We ran r2SCAN+SOC on tetragonal Co-Zn compound Co4Zn in I4/m and found that its magnetic moment is 1.4 μB/atom.

We ran PBEsol on tetragonal Ta-Co-Zn compound TaCo3Zn2 in P4/mmm and found that its magnetic moment is 0.0 μB/atom.

We ran PBEsol on rhombohedral RuCuBi2O6 (ruthenium copper bismuth oxide) in R3 (remark: not the ground state) and found that its magnetic moment is 0.1 μB/atom.

When cubic CrS2 (chromium sulfide) in Pa-3 is calculated with PBEsol, the magnetic moment is 0.7 μB/atom.

We ran r2SCAN+D3(BJ) on orthorhombic Ta-V-Pt compound TaVPt6 in Cmmm (under biaxial strain of +2.4% in the (001) plane, other dimensions fixed) and found that its magnetic moment is 0.2 μB/atom.

We ran PBEsol on Heusler FeCo2Ge in Fm-3m and found that its magnetic moment is 1.4 μB/atom. In the lab, it shows a net moment of 1.44 μB/atom.

We ran PBEsol on orthorhombic Co2Gd2SiGe5 in Amm2 and found that its magnetic moment is 1.4 μB/atom.

We ran MS1 on NbMo2CrO6 in R3 (on the lattice of VMo2CrO6) (remark: doubtful: the run may have ended in a false, metastable or unconverged electronic or spin state) and found that its magnetic moment is 0.0 μB/atom.

When rhombohedral NaPrSe2 (sodium praseodymium selenide) in R-3m is calculated with HSE06, the magnetic moment is 0.5 μB/atom.

When cubic Mn2FeSi (manganese iron silicide) in F-43m (constrained to the Mn2FeGe lattice) is calculated with r2SCAN, the magnetic moment is 2.0 μB/atom.

We ran PBEsol+SOC on hexagonal Ni3N (nickel nitride) in P-6m2 (constrained to the Mn3N lattice) and found that its magnetic moment is 0.1 μB/atom.

We ran PBEsol on HfZrMn4 in F-43m (+0.5% uniaxial strain along [110]) and found that its magnetic moment is 0.5 μB/atom.

When rhombohedral La6IrO12 (lanthanum iridium oxide) in R-3 (+0.8% uniaxial deformation along [0001]) is calculated with AM05, the magnetic moment is 0.2 μB/atom.

When CoRu3Pd4Si4 in I-42m is calculated with HSE06, the magnetic moment is 0.4 μB/atom.

We ran PBEsol on monoclinic Pb4ZnCuO6 (lead zinc copper oxide) in C2/m (constrained to the Ba4ZnCuO6 lattice) and found that its magnetic moment is 0.1 μB/atom.

We ran PBEsol on tetragonal Ba2SrRuO6 (barium strontium ruthenium oxide) in I4/m ((001)-plane biaxial strain: -1%) (remark: not the ground state) and found that its magnetic moment is 0.2 μB/atom.

When monoclinic Co-Ni-Pt compound Co4Ni2Pt3 in C2/m is calculated with optB86b-vdW, the magnetic moment is 1.0 μB/atom.

We ran HSE06 on orthorhombic MnPd3O6 (manganese palladium oxide) in Cmmm and found that its magnetic moment is 0.5 μB/atom.

We ran rVV10 on Sc3VO4Br4 in Fmm2 and found that its magnetic moment is 0.2 μB/atom.

When tetragonal Pb2CrO4 (lead chromium oxide) in I4/mmm (constrained to the Ba2CrO4 lattice) is calculated with LDA, the magnetic moment is 0.3 μB/atom.

When NaLi2MoF6 in R-3 (+3% uniaxial strain along [0001], other dimensions held) is calculated with optB88-vdW, the magnetic moment is 0.3 μB/atom.

When orthorhombic Zr-Co-Ag compound Zr2Co2Ag in Immm ((001)-plane biaxial strain: +1.5%) is calculated with r2SCAN, the magnetic moment is 0.2 μB/atom.

When TiTa2Mn3 in P4/mmm is calculated with optB88-vdW, the magnetic moment is 0.0 μB/atom.

When hexagonal VNbCN in P-6m2 is calculated with MN15-L, the magnetic moment is 0.3 μB/atom.

When CoPdAgIn in Pmmm (on the lattice of PtPdAgIn) is calculated with r2SCAN, the magnetic moment is 0.5 μB/atom.

When tetragonal Ni-Pt-Co compound NiPt5Co2 in I4/mmm is calculated with OFR2, the magnetic moment is 0.8 μB/atom.

When hexagonal CsNdS2 (cesium neodymium sulfide) in P63/mmc ((0001)-plane biaxial strain: -3%) is calculated with PBEsol+SOC, the magnetic moment is 0.7 μB/atom.

We ran PBEsol on tetragonal Mn-Al compound MnAl in P4/mmm and found that its magnetic moment is 0.9 μB/atom.

We ran TASK on rhombohedral NiSiO3 in R-3 (-2.25% uniaxial deformation along [0001]) and found that its magnetic moment is 0.4 μB/atom.

When TiCoGe in P-62m is calculated with optB88-vdW, the magnetic moment is 0.1 μB/atom.

When TiAl3-type Pd3V is calculated with LDA (VWN), the magnetic moment is 0.0 μB/atom.

We ran r2SCAN on NbCoGa2 in P4/mmm and found that its magnetic moment is 0.2 μB/atom.